First-principles data

Calculations on NbGe2Sb in P3m1 (on the lattice of VGe2Sb) with optB88-vdW yield a calculated bandgap energy of 0.00 eV. Calculations on the lead hafnium titanium oxide Pb2HfTiO6 in Pmm2 (+0.75% uniaxial strain along [010]) with RPBE yield a calculated bandgap energy of 2.40 eV. With DFT (PBEsol), we obtain for the copper iron platinum fluoride CuFePt2F12 in P-1 a calculated bandgap energy of 0.00 eV. With revPBE, we obtain for an ultrathin sheet of cobalt bromide CoBr2 (+2.4% uniaxial strain along a shortest lattice vector, other dimensions held) a calculated bandgap energy of 0.25 eV. Calculations on YSc3Al4N8 in R-3m with DFT (PBE) yield a calculated bandgap energy of 0.73 eV. With HSE06 hybrid DFT, we obtain for the indium thallium telluride InTlTe in Pnma a calculated bandgap energy of 0.00 eV. Calculations on Hg2SSe in P3m1 with PBE0 yield a calculated bandgap energy of 0.00 eV. Calculations on BiTeCl in P63mc (+1.5% uniaxial strain along [0001], other dimensions held) with DFT-LDA yield a calculated bandgap energy of 1.15 eV. In experiments on BiTeCl (P63mc), the band gap is 0.77 eV (an absorption edge that doping may raise slightly, at 5 K, by infrared transmission, on thin flakes).